{"formula": "MnTe", "sg": "Fm-3m", "case": "ε_biax = +0.5% in the (111) plane", "xc": "RPBE", "remark": "not the ground state", "computed bandgap energy [eV]": 0.00, "measured": "unstrained MnTe (NiAs type, P63/mmc): band gap = 1.3 eV (bulk crystal)"}
{"formula": "Cs2CdSeSO6", "sg": "R-3m", "case": "R-3m configuration, 100% heteroatomic pairs", "xc": "r2SCAN", "computed bandgap energy [eV]": 3.85}
{"formula": "BaSi6N8", "sg": "Imm2", "case": "ε_biax = -0.5% in the (100) plane", "xc": "PBE", "computed bandgap energy [eV]": 3.28}
{"formula": "BaSrMnSnO6", "sg": "P3m1", "xc": "PBEsol", "computed bandgap energy [eV]": 1.45}
{"formula": "Ag3BiS3", "sg": "R3c", "xc": "HSE06@PBE", "computed bandgap energy [eV]": 1.61}
{"formula": "KScHf2O6", "sg": "Amm2", "xc": "revPBE", "computed bandgap energy [eV]": 3.42}
{"formula": "Ti2N2FBr", "case": "atomically thin sheet", "xc": "HSE06", "computed bandgap energy [eV]": 1.63}
{"formula": "Sc2YAlO6", "sg": "P-6m2", "case": "at 16 GPa", "xc": "HSE06", "computed bandgap energy [eV]": 5.27}
{"formula": "Cs2TlBiBr6", "sg": "Fm-3m", "case": "ε_biax = -0.75% in the (001) plane", "xc": "HSE06@PBE", "computed bandgap energy [eV]": 2.15}
{"formula": "δ′-NbN", "sg": "P63/mmc", "case": "+1.6% biaxial strain in the (0001) plane", "xc": "LDA", "computed bandgap energy [eV]": 0.00, "measured": "unstrained NbN (phase not stated): band gap = 0 eV (a metal, no gap)"}
{"formula": "MoS2", "case": "atomically thin sheet", "xc": "HSE03", "computed bandgap energy [eV]": 2.14}
{"formula": "fluorite-type PtGa2", "sg": "Fm-3m", "xc": "optB88-vdW", "computed bandgap energy [eV]": 0.00, "measured": "band gap = 0 eV (CaF2 type, a metal, no gap)"}
{"formula": "GeC3O8", "sg": "C2", "case": "ε_biax = +3% in the (001) plane", "xc": "HSE06@PBE", "computed bandgap energy [eV]": 6.48}
{"formula": "RbYCr2O6", "sg": "P4/mmm", "case": "-2.4% uniaxial strain parallel to [100]", "xc": "HSEsol", "computed bandgap energy [eV]": 0.00}
{"formula": "ZrSn3S2Se6", "sg": "P3m1", "xc": "HSE06@PBE", "computed bandgap energy [eV]": 1.20}
{"formula": "HfTa2C2Si", "sg": "P3m1", "xc": "LAK", "computed bandgap energy [eV]": 0.00}
{"formula": "ordered Hf0.5Zr0.5SiO4", "sg": "I-4m2", "case": "at 15 GPa", "xc": "WC", "computed bandgap energy [eV]": 4.94}
{"formula": "β-SnS", "xc": "WC", "remark": "doubtful: so small a gap may close between the k-points", "computed bandgap energy [eV]": 0.03, "measured": "SnS (orthorhombic, Pnma): band gap = 1.08 eV (single crystal, 300 K, indirect, optical absorption)"}
{"formula": "TlPbI3", "sg": "Pm-3m", "xc": "PBEsol", "computed bandgap energy [eV]": 1.26, "measured": "TlPbI3 (Cmcm): band gap = 2.25 eV (single crystal)"}
{"formula": "SnBiSbTe4", "case": "atomically thin sheet, uniaxial strain of +3% in the sheet plane, transverse to the shortest primitive vector", "xc": "GLLB-SC", "computed bandgap energy [eV]": 0.99}
{"formula": "ordered MgS0.25Se0.75", "sg": "P-6m2", "xc": "PBEsol", "computed bandgap energy [eV]": 2.17}
{"formula": "ordered Ga0.5Al0.5P0.875As0.125", "sg": "P3m1", "case": "+0.5% uniaxial strain parallel to [0001]", "xc": "PBE0@PBE", "computed bandgap energy [eV]": 2.51}
{"formula": "ordered Mg0.25Cd0.5Zn0.25Se", "sg": "Cm", "xc": "vdW-DF-C09", "computed bandgap energy [eV]": 1.11}
{"formula": "InB5Al2N8", "sg": "I-4m2", "xc": "r2SCAN", "computed bandgap energy [eV]": 3.59}